{"formula": "zinc-blende HgSe", "sg": "F-43m", "xc": "Stillinger-Weber (force field)", "volume [Å³ per atom]": 28.2, "experiment": "volume 27.98 Å³/atom (diffraction)"}
{"formula": "hafnium germanate (HfGeO4)", "sg": "Pmn2_1", "xc": "DFT (PBE)", "calculated band gap [eV]": 3.92}
{"formula": "CaF2", "sg": "Fm-3m", "xc": "DFT (PBEsol)", "lowest optical phonon at the zone centre (negative if imaginary) [cm⁻¹]": 249.0, "mean electronic relative permittivity": 2.324, "long-wavelength refractive index (mean over directions)": 1.524, "birefringence (extraordinary less ordinary index)": 0.000, "experiment": "electronic permittivity 2.044 (fluorite, 200 K), refractive index 1.4 (approximate); CaF2 (Fm-3m): size of the birefringence 0.0025 (evaporated film, from columnar microstructure, optic axis normal to film)"}
{"formula": "Li2TaNbO6", "sg": "R3", "case": "+1.5% shear strain between [11-20] and [0001]", "xc": "DFT (PBE)", "mean distance to the nearest neighbour [Å]": 1.935, "shortest distance from Ta to its first shell of neighbours [Å]": 1.904, "longest distance from Ta to its first shell of neighbours [Å]": 2.140}
{"formula": "ordered Sn0.1Si0.4Ge0.5", "sg": "I-4", "case": "-1.6% uniaxial deformation along [001]", "xc": "PET-OMat-S (machine-learned potential)", "energy relative to the unstrained cell [meV/atom]": 1.662, "uniaxial stress, positive in tension [GPa]": -1.392}
{"formula": "BeTe", "sg": "Fm-3m", "xc": "DFT (PBE)", "density of states within about 0.2 eV of the Fermi level [states/eV per atom]": 0.252, "mean Fermi velocity [10⁵ m/s]": 6.820, "energy relative to the wurtzite structure [meV/atom]": 438.7}
{"formula": "zinc metasilicate (ZnSiO3)", "sg": "Ibam", "case": "-1.2% uniaxial deformation along [001]", "xc": "PET-OMat-S (machine-learned potential)", "volume [Å³ per atom]": 14.4, "experiment": "unstrained ZnSiO3 (C2/c): volume 11.05 Å³/atom (diffraction)"}
{"formula": "calcium nitride chloride (Ca2NCl)", "sg": "P-3m1", "xc": "PBE+D3(BJ)", "volume [Å³ per atom]": 18.7}
{"formula": "ordered AlAs0.5Sb0.5", "sg": "R3m", "xc": "PET-OMAD-S (machine-learned potential)", "formation energy [eV per atom]": -0.24}
{"formula": "Ni6Ge2P", "sg": "P-62m", "xc": "SevenNet-l3i5 (machine-learned potential)", "volume [Å³ per atom]": 11.7}
{"formula": "In3BiO6", "sg": "R3", "case": "(0001) plane strained biaxially by -1%", "xc": "DFT (PBEsol)", "strain normal to the (0001) plane [%]": 1.255}
{"formula": "Ge4Si5C3", "sg": "P3m1", "case": "at 4 GPa", "xc": "r2SCAN+D3(BJ)", "lattice constant a [Å]": 3.587, "lattice constant c [Å]": 17.43, "density [g/cm³]": 3.994, "mean distance to the nearest neighbour [Å]": 2.069, "shortest distance from Ge to its first shell of neighbours [Å]": 1.976, "longest distance from Ge to its first shell of neighbours [Å]": 2.373}
{"formula": "Sb3B5N8", "sg": "P3m1", "case": "on the lattice of Al3B5N8", "xc": "DFT (PBEsol)", "density of states within about 0.4 eV of the Fermi level [states/eV per atom]": 0.107}
{"formula": "GeSi2", "sg": "Imm2", "xc": "DFT (r2SCAN)", "calculated band gap [eV]": 0.75}
{"formula": "ordered PbS0.875Se0.125", "sg": "P2/m", "xc": "hybrid DFT (HSE06)", "calculated band gap [eV]": 0.89}
{"formula": "hafnium diselenide (HfSe2)", "sg": "Pca2_1", "xc": "PBE+D3(BJ)", "shear modulus (Hill average) [GPa]": 37.53, "Young's modulus (Hill average) [GPa]": 97.70, "energy relative to the P21/c structure [meV/atom]": 38.68}
{"formula": "trigonal tellurium", "case": "+2.4% uniaxial deformation along [1-100]", "xc": "DFT (PBEsol)", "energy relative to the unstrained cell [meV/atom]": 1.461, "uniaxial stress, positive in tension [GPa]": 0.708}
{"formula": "chromium mononitride (CrN)", "sg": "P6_3/mmc", "xc": "DFT (LDA)", "density of states within about 0.2 eV of the Fermi level [states/eV per atom]": 0.705}
{"formula": "chromium monosilicide (CrSi)", "sg": "P6_3/mmc", "case": "ferromagnetic configuration", "xc": "hybrid DFT (HSE06)", "net magnetic moment [μB per atom]": 1.09}
{"formula": "Cd3HgZn2Se6", "sg": "P3m1", "xc": "PET-MAD-S 1.6+D3(BJ) (machine-learned potential)", "elastic constant C44 [GPa]": 14.71, "Poisson's ratio (Hill average)": 0.352, "longitudinal speed of sound in a polycrystal [km/s]": 3.571, "transverse speed of sound in a polycrystal [km/s]": 1.705, "elastic Debye temperature [K]": 191.7}
{"formula": "akimotoite (magnesium metasilicate)", "xc": "MS2", "energy relative to the Imm2 structure [meV/atom]": -142.2}
{"formula": "β-Cu2HgI4", "sg": "I-42m", "xc": "GFN1-xTB (tight binding)", "mean electron effective mass [electron masses]": 0.23}
{"formula": "Hg3S2Te", "sg": "P3m1", "xc": "DFT (PBEsol)", "volume [Å³ per atom]": 28.4}
{"formula": "BiCuAg2", "sg": "P3m1", "xc": "BLYP", "remark": "doubtful", "mean Fermi velocity [10⁵ m/s]": 8.285}
{"formula": "WZrN2", "sg": "P-6m2", "case": "+2% uniaxial deformation along [0001]", "xc": "DFT (PBE)", "density of states within about 0.2 eV of the Fermi level [states/eV per atom]": 0.159, "mean Fermi velocity [10⁵ m/s]": 2.945, "energy relative to the unstrained cell [meV/atom]": 5.041, "uniaxial stress, positive in tension [GPa]": 7.737}
{"formula": "HgPbSeTe", "sg": "P3m1", "xc": "PET-OMat-S (machine-learned potential)", "bulk modulus [GPa]": 30}
{"formula": "Ca2TeO5", "sg": "C2/c", "xc": "DFT (PBEsol)", "mean electron effective mass [electron masses]": 0.46}
{"formula": "CdAs2O6", "sg": "P-31m", "case": "-0.75% biaxial strain in the (0001) plane", "xc": "DFT (PBEsol)", "calculated smallest direct gap [eV]": 2.598}
{"formula": "MoW4NbC6", "sg": "P-6m2", "xc": "PET-MAD-S 1.6 (machine-learned potential)", "shear modulus (Hill average) [GPa]": 208.8, "Young's modulus (Hill average) [GPa]": 511.6, "elastic constant C11 [GPa]": 575.4, "elastic constant C12 [GPa]": 171.1, "elastic constant C13 [GPa]": 150.0, "elastic constant C33 [GPa]": 703.8}
{"formula": "Zr2HfPb3Se9", "sg": "P3m1", "xc": "r2SCAN+rVV10", "remark": "doubtful: it includes the strain energy of another functional's geometry", "formation energy [eV per atom]": -1.02}
{"formula": "BiIn2Al2As2Sb", "sg": "Pmm2", "case": "-2% uniaxial deformation along [010]", "xc": "PBE+D3", "energy relative to the unstrained cell [meV/atom]": 2.575, "uniaxial stress, positive in tension [GPa]": -1.261}
{"formula": "MgCoTi2O6", "sg": "R3", "xc": "DFT (PBE)", "remark": "doubtful", "hole mass (harmonic mean over directions) [m_e]": 6.872, "largest spin moment on one atom [μB]": 2.534}